Simulation summary

Compound; Space group; Case; lab value; Theory; Remark; Result
Pd5Al3; Pbam; +3% biaxial strain in the (010) plane, other dimensions held; -; DFT (PBEsol); -; "density of states within about 0.4 eV of the Fermi level 0.345 states/eV per atom; energy relative to the unstrained cell 29.14 meV/atom; mean in-plane stress, positive in tension 10.09 GPa"
PtCo7Ge7Si; Cm, monoclinic; -3% biaxial strain in the (010) plane, other dimensions held; -; DFT (PBE); doubtful; density of states within about 0.4 eV of the Fermi level 0.548 states/eV per atom
ordered Zr0.5Ti0.5N; P2/m, monoclinic; -; -; DFT (PBE); -; density of states within about 0.4 eV of the Fermi level 0.395 states/eV per atom
NbW3S8; Imm2, orthorhombic; -1% biaxial strain in the (010) plane; -; GFN1-xTB (tight binding); -; "density of states within about 0.4 eV of the Fermi level 0.356 states/eV per atom; energy relative to the unstrained cell 2.165 meV/atom; mean in-plane stress, positive in tension -2.187 GPa"
C14 Laves phase TiFe2; P6_3/mmc, hexagonal; -2.4% biaxial strain in the (0001) plane; TiFe2 (P63/mmc): ordered moment 1.4 μB (for Fe, the largest, on the 6h site, at 4 K); WC; -; "density of states within about 0.4 eV of the Fermi level 1.204 states/eV per atom; spin polarisation near the Fermi level -2.34 %; largest spin moment on one atom 0.659 μB"
NbMo3Se8; Pmm2, orthorhombic; -0.75% biaxial strain in the (001) plane; -; LAK; doubtful; density of states within about 0.4 eV of the Fermi level 0.247 states/eV per atom
Ti4Co7Ge6; Im-3m, cubic; -; -; DFT (PBE); doubtful; density of states within about 0.4 eV of the Fermi level 0.638 states/eV per atom
ordered WTiSe0.5Te3.5; P3m1, trigonal; -; -; vdW-DF2; -; density of states within about 0.4 eV of the Fermi level 0.400 states/eV per atom
Sb2I2F11; C2, monoclinic; -; -; vdW-DF2; -; density of states within about 0.4 eV of the Fermi level 0.249 states/eV per atom
CrTiHfN3; P3m1, trigonal; +2.4% uniaxial strain along [0001], other dimensions held; -; DFT (PBEsol); -; "density of states within about 0.4 eV of the Fermi level 0.353 states/eV per atom; largest spin moment on one atom 2.182 μB; energy relative to the unstrained cell 6.870 meV/atom; uniaxial stress, positive in tension 9.649 GPa"
Tl2Pb2CuO6; I4/mmm, tetragonal; at 7.5 GPa; -; r2SCAN meta-GGA; -; density of states within about 0.4 eV of the Fermi level 0.112 states/eV per atom
CuNiSeTe; Pmm2, orthorhombic; -; -; rev-vdW-DF2; -; density of states within about 0.4 eV of the Fermi level 0.856 states/eV per atom